Computed values

| Formula | Space group | System | measured | Theory | Remark | Result |
|---|---|---|---|---|---|---|
| rhombohedral calcium hafnium hydride (CaHfH4) | R-3m, rhombohedral | - | - | r2SCAN meta-GGA | - | magnetization M 0.00 μB per atom |
| hexagonal tantalum hydride (TaH) | P6222, hexagonal | - | - | r2SCAN meta-GGA | - | cell volume per atom 10.3 A^3/atom |
| orthorhombic Ti-Pd-Au compound TiPdAu2 | Pmmn, orthorhombic | - | - | r2SCAN meta-GGA | the magnetic order is undecided | magnetization M 0.00 μB per atom |
| tetragonal Na2(BF4)F | I41/amd, tetragonal | - | - | r²SCAN+rVV10 | - | frequency of the lowest-lying optical mode 50 1/cm; highest Γ-point phonon frequency including LO–TO splitting 1146 1/cm; summed width of the hyperbolic frequency windows 201 1/cm; frequency of the softest polar mode 107 1/cm |
| tetragonal rhodium molybdenum oxide (Rh2MoO6) | P42/mnm, tetragonal | spin-restricted | Rh2MoO6 (P42/mnm): volume 10.68 Å³/atom (diffraction) | r²SCAN+U | - | cell volume per atom 10.7 A^3/atom |
| rhombohedral KIO3 | R-3, rhombohedral | - | - | r2SCAN meta-GGA | - | decomposition energy ΔEd (compound minus competing phases) 36 meV/atom |
| cubic Fe-Nb-In compound Fe2NbIn | Fm-3m, cubic | - | - | r²SCAN+rVV10 | - | magnetization M 0.00 μB per atom |
| tetragonal ThP2Se6 | P42/m, tetragonal | - | - | HSE06 hybrid DFT | - | computed band-gap energy 2.61 eV |
| orthorhombic scandium molybdenum boride (ScMo3B4) | Pmm2, orthorhombic | - | - | linear response in r²SCAN | - | electron-phonon coupling strength 0.33 |
| tetragonal cesium copper chloride (Cs2CuCl7) | I4/mmm, tetragonal | - | - | HSE06 hybrid DFT | - | computed band-gap energy 1.77 eV |
| trigonal niobium silver sulfide (NbAg4S2) | P321, trigonal | - | - | r²SCAN+rVV10 | - | magnetization M 0.00 μB per atom |
| tetragonal lithium manganese phosphide (LiMnP) | P4/nmm, tetragonal | - | - | HSE06 hybrid DFT | - | computed band-gap energy 1.34 eV |